First-principles data

[HSE06] ordered PbSnSeTe0.5S0.5 (No. 8), under uniaxial strain of +0.8% in the [010] direction: theoretical direct band gap = 0.584 eV, energy difference ΔE with respect to the unstrained lattice = 0.345 meV/atom, axial stress under uniaxial loading (tensile positive) = 0.449 GPa
[PET-MAD-S 1.6 (machine-learned potential)] BeZn2S3 (No. 44): formation enthalpy = -1.10 eV atom⁻¹
[r²SCAN] ordered CaAuSb0.75As0.25 (No. 44): formation enthalpy = -0.93 eV atom⁻¹
[PBEsol] ordered Cd0.5Zn0.5PbAs2 (No. 82), at the lattice parameters of CdZnPb2Sb4: frequency of the lowest Γ-point optical mode (negative values denote imaginary frequencies) = 50.42 1/cm
[PBEsol] ordered PbZnSe1.5Te0.5 (No. 5) (remark: without LO-TO splitting): highest phonon wavenumber at q = 0 (without LO–TO splitting) = 215 1/cm
[r²SCAN] CsLiHfBr4Cl2 (No. 5): volume per atom = 35.8 A^3/atom
[r²SCAN+D3(BJ)] In2Te5 (No. 12), under uniaxial strain of +2.25% in the [010] direction: volume per atom = 35.0 A^3/atom [observed: unstrained In2Te5 (C2/c): volume = 35.19 Å³/atom (diffraction)]
[r²SCAN] VB2 (No. 166), under uniaxial strain of -0.8% in the [0001] direction: theoretical energy gap = 0.00 eV [observed: unstrained VB2 (P6/mmm): band gap = 0 eV (a metal, no gap)]
[PBEsol] SnPbInI7 (No. 8): volume per atom = 37.6 A^3/atom
[EV93] Cs4AuCuAs2 (C2/m): effective mass of electrons = 0.44 m_0
[PBEsol] ordered BeHg2Se2.5Te0.5 (No. 156): volume per atom = 25.5 A^3/atom
[HSE06] Ca2YS3 (P-3m1): mean density of states in a window of roughly ±0.2 eV centred on EF = 0.199 states/eV per atom
[AM05] Ba3Zn2Sb4 (No. 12): formation enthalpy = -0.76 eV atom⁻¹
[GW (G0W0 from r²SCAN)] BeCd3S2Se2 (No. 160), -0.5% biaxial strain parallel to (10-10): theoretical direct band gap = 1.957 eV
[LDA] MgZn3O4 (R-3m), at 8 GPa: volume per atom = 8.9 A^3/atom
[HSE06] PbZnSeTe (No. 160): effective mass of electrons = 0.54 m_0
[r²SCAN] CoP2O6 (No. 162), at the lattice parameters of CoAs2O6 (remark: without LO-TO splitting): highest phonon wavenumber at q = 0 (without LO–TO splitting) = 799 1/cm
[PBEsol] RbLi2F3 (No. 71) (remark: without LO-TO splitting): highest phonon wavenumber at q = 0 (without LO–TO splitting) = 461 1/cm
[r²SCAN] AlBP2 (No. 31), under uniaxial strain of +2.25% in the [100] direction (remark: without LO-TO splitting): highest phonon wavenumber at q = 0 (without LO–TO splitting) = 683 1/cm
[r²SCAN] LiCuSc2Se4 (I-42m): effective mass of electrons = 1.33 m_0
[r²SCAN] InGa2Al3Sb6 (No. 156): harmonic mean of the directional hole effective masses = 0.136 m_0
[SG4] BaCuAlSi2 (No. 119), under uniaxial strain of -0.8% in the [001] direction: volume per atom = 19.1 A^3/atom
[LDA] CaAl2Cu4 (No. 139), at the lattice parameters of CaMg2Cu4: theoretical energy gap = 0.00 eV
[rSCAN] fcc Rh: theoretical energy gap = 0.00 eV [observed: band gap = 0 eV (a metal, no gap)]